Simulation summary

Task: estimate the r2SCAN result for In₂Ga₂PAs₃ in P3m1, No. 156 (at p = 6 GPa).
Answer: V/N 23.1 Å³/atom

Task: estimate the PBEsol result for NiCoS₂ in R3̄m, No. 166.
Answer: V/N 14.6 Å³/atom

Task: estimate the PET-OMat-S+D3(BJ) (machine-learned potential) result for Sr₆ZrO₈ in Fm3̄m, No. 225.
Answer: V/N 17.4 Å³/atom

Task: estimate the PET-OMat-S (machine-learned potential) result for HfSb₂ in I4/mmm, No. 139.
Answer: V/N 23.0 Å³/atom
Measurements on HfSb2 (Pnnm) find a volume of 24.00 Å³/atom (diffraction).

Task: estimate the HSE06 result for SrGaN in P4/nmm, No. 129.
Answer: V/N 18.7 Å³/atom

Q: What does HSE06 give for MgHg2SeTe2 in P3m1?
A: The V/N is 32.8 Å³/atom.

Q: What does r²SCAN+SOC give for LaScGa₂ in P4/mmm, No. 123 (uniaxial strain ε = -0.5% along [001])?
A: The V/N is 22.4 Å³/atom.

Task: estimate the r²SCAN+D3(BJ)-ATM result for LaScAg₂F₈ in I4/mmm, No. 139.
Answer: V/N 14.1 Å³/atom

Task: estimate the mBEEF result for RbSnSb in R3m.
Answer: V/N 39.9 Å³/atom

Q: What does HSE06 give for LaPtNiGa in R3m?
A: The V/N is 19.7 Å³/atom.

Q: What does optB88-vdW give for TiMoSiC₃ in P3m1, No. 156?
A: The V/N is 12.2 Å³/atom.

Q: What does r2SCAN give for BaAu₂Sn in R3̄m, No. 166?
A: The V/N is 27.9 Å³/atom.

Q: What does rev-vdW-DF2 give for AlB₃P₂As₂ in P3m1, No. 156?
A: The V/N is 14.7 Å³/atom.

Q: What does LDA give for CaAgTeCl in R3̄m, No. 166?
A: The V/N is 24.6 Å³/atom.

Q: What does PBEsol give for TaZr2Mo5 in I4/mmm?
A: The V/N is 16.8 Å³/atom.

Task: estimate the MACE-MPA-0 (machine-learned potential) result for Ga₅AlN₆ in Cmmm, No. 65 (-2% biaxial strain parallel to (001)).
Answer: V/N 9.3 Å³/atom

Q: What does r2SCAN give for orthorhombic BeSiN2 in Pna21 (at 5 GPa)?
A: The V/N is 8.2 Å³/atom.
Experimentally, BeSiN2 (Pna21) at ambient pressure has a volume of 8.36 Å³/atom (diffraction).

Task: estimate the LDA result for zinc-blende CdSe in F-43m (-1% biaxial strain in the (110) plane).
Answer: V/N 27.3 Å³/atom
When unstrained CdSe (P63mc) is measured, the volume is 28.05 Å³/atom (diffraction).

Task: estimate the HISS result for MgSnCu₄ in F4̄3m, No. 216.
Answer: V/N 14.6 Å³/atom

Q: What does LDA give for Hf₃ZrC₂N₂ in Cmmm, No. 65?
A: The V/N is 11.7 Å³/atom.

Task: estimate the PBEsol result for AgInZrSe₃ in P2₁/m, No. 11.
Answer: V/N 24.0 Å³/atom

Task: estimate the r2SCAN result for LaYInCd in F4̄3m, No. 216.
Answer: V/N 28.6 Å³/atom

Q: What does optPBE-vdW give for Y2C in P63/mmc?
A: The V/N is 23.3 Å³/atom.
Experimentally, Y2C (R-3m) has a volume of 22.71 Å³/atom (diffraction).

Q: What does rSCAN give for Rb₂NaP in P6₃/mmc, No. 194 (+1.5% biaxial strain parallel to (0001))?
A: The V/N is 34.4 Å³/atom.

Task: estimate the OFR2 result for hcp Au.
Answer: V/N 17.2 Å³/atom
Measurements on it find a volume of 17.77 Å³/atom (diffraction).

Task: estimate the PET-MAD-S 1.6 (machine-learned potential) result for CsRb₂Ir₃S₆ in Cm, No. 8.
Answer: V/N 21.7 Å³/atom

Task: estimate the LDA result for PtSi₂ in Fm3̄m, No. 225.
Answer: V/N 15.7 Å³/atom

Q: What does LAK give for Mg2YAu2 in I4/mmm?
A: The V/N is 22.0 Å³/atom.

Task: estimate the PET-OMAD-S (machine-learned potential) result for HfCuAl in Immm, No. 71.
Answer: V/N 16.0 Å³/atom

Task: estimate the PET-OMat-S (machine-learned potential) result for Cd₂YBiO₆ in R3, No. 146.
Answer: V/N 14.5 Å³/atom

Q: What does PBEsol give for CuSnBi in F-43m?
A: The V/N is 23.7 Å³/atom.

Q: What does r2SCAN give for LiCuIn₂Se₄ in I4̄2m, No. 121?
A: The V/N is 25.3 Å³/atom.